DFT results

[r²SCAN] PdTi2N (space group P63/mmc): volume = 12.7 Å³ per atom
[r²SCAN] Al4Ga2O9 (space group C2/m): volume = 9.7 Å³ per atom
[r²SCAN] GaCo2Ge (space group Fm-3m): volume = 11.8 Å³ per atom
[r²SCAN] YCu5Si3 (space group Pnma): volume = 14.0 Å³ per atom
[r²SCAN] ZnCdGe2As4 (space group I-4): volume = 23.9 Å³ per atom
[r²SCAN] InGa7N8 (space group F-43m): volume = 11.9 Å³ per atom
[r²SCAN] Pa3AgLi12Se16 (space group C2): volume = 21.6 Å³ per atom
[r²SCAN] Al4Ru3Li (space group Im-3m): volume = 13.3 Å³ per atom
[r²SCAN] NbKS2 (space group P63/mmc): volume = 20.1 Å³ per atom; vs lab value: volume = 19.65 Å³/atom (diffraction)
[r²SCAN] ZnPdY2 (space group Amm2): volume = 22.9 Å³ per atom
[r²SCAN0] Mg15PdSi8O32 (space group R-3m): volume = 9.3 Å³ per atom
[r²SCAN] GaPt6Tb2 (space group C2/m): volume = 18.1 Å³ per atom